compound; space group; system; method; result; experimental value
rhombohedral lanthanum orthoferrite; -; -1.5% (0001) biaxial strain; PBE; "hole mass (harmonic mean over directions) 0.577 m_e; largest spin moment on one atom 3.701 μB; energy relative to the unstrained cell 6.009 meV/atom; mean in-plane stress, positive in tension -5.043 GPa"; unstrained LaFeO3 (Pnma): ordered moment 4.6 μB (for Fe)
LuFe2O4; C2/m, #12; -; r2SCAN; largest spin moment on one atom 3.789 μB; -
Gd8CoAl3; P63mc, #186; -; PBE+U; formation energy -0.21 eV per atom; -
VCuI2F; C2/m, #12; -; PBEsol; volume 22.4 Å³ per atom; -
Cd2HgSTe2; Imm2; -0.8% uniaxial strain along [001]; r2SCAN; "longest distance from Te to its first shell of neighbours 2.821 Å; mean transverse strain 0.323 %"; -
Ba2ZrSnO6; P4/mmm, #123; -; PBE; mean electron effective mass 0.30 electron masses; -
CdZn5O6; R3, #146; -; HSE06@PBE; calculated smallest direct gap 2.171 eV; -
Ca2ScNbO6; I4/m; -; PBE; calculated smallest direct gap 3.251 eV; -
TiRuNbN3; P3m1, #156; -; r2SCAN; "density 7.746 g/cm³; mean distance to the nearest neighbour 2.095 Å; lattice constant a 3.107 Å; lattice constant c 7.281 Å; mean distance from the Ru site to its 6 nearest neighbours 2.171 Å"; -
Pb2SnTiO6; P4/mmm; -; PBE; volume 13.2 Å³ per atom; -
In2GaN3; I-4m2, #119; -; PBEsol; bulk modulus 148 GPa; -
cubic cadmium telluride; -; -; PBEsol; "Poisson's ratio (Hill average) 0.348; longitudinal speed of sound in a polycrystal 3.214 km/s; transverse speed of sound in a polycrystal 1.553 km/s; elastic Debye temperature 160.0 K"; Poisson's ratio 0.4, longitudinal speed of sound 3.4 km/s (zincblende, 300 K), transverse speed of sound 1.7 km/s (zincblende, 300 K), Debye temperature 163 K (sphalerite, 0 K)
Ba3CrO4F; I4/mcm, #140; -; PBE+U; net magnetic moment 0.00 μB per atom; -
cubic calcium titanium oxide; -; P = 8 GPa; rigid-ion Morse (force field); volume 10.9 Å³ per atom; CaTiO3 (Pnma) at ambient pressure: volume 11.17 Å³/atom (298 K, diffraction)
TiMoCoNi; F-43m, #216; in the TiMoCoAl lattice; PBE; net magnetic moment 0.18 μB per atom; -
Sn4As3; R-3m, #166; -; PBEsol; formation energy -0.10 eV per atom; -
MoVC2; Pmma, #51; +1% (010) biaxial strain; PET-MAD-S 1.6 (machine-learned potential); volume 10.1 Å³ per atom; -
Ta2Nb3P5; Amm2; -; PBE; "density 8.268 g/cm³; mean distance to the nearest neighbour 2.542 Å; lattice constant a 3.336 Å; lattice constant b 16.64 Å; lattice constant c 5.758 Å; mean distance from the P site to its 6 nearest neighbours 2.543 Å"; -
CoNiTe2; P-3m1, #164; P = 5 GPa; LDA; calculated band gap 0.00 eV; -
Cs2RbF3; I4/mmm, #139; -1.2% (110) biaxial strain; PBE; "lowest optical phonon at the zone centre (negative if imaginary) 36.28 cm⁻¹; mean electronic relative permittivity 2.241"; -
In3SbSeTe5; Cm, #8; -; PBE; volume 32.6 Å³ per atom; -
SiGe; I-4m2, #119; -; PW91; bulk modulus 74 GPa; -
HfZrN; Cmmm; -; vdW-DF-cx; calculated band gap 0.00 eV; -
calcium pyrotantalate (Ca2Ta2O7); Fd-3m, #227; +1.5% (111) biaxial strain; HSE06@PBE; calculated band gap 4.28 eV; -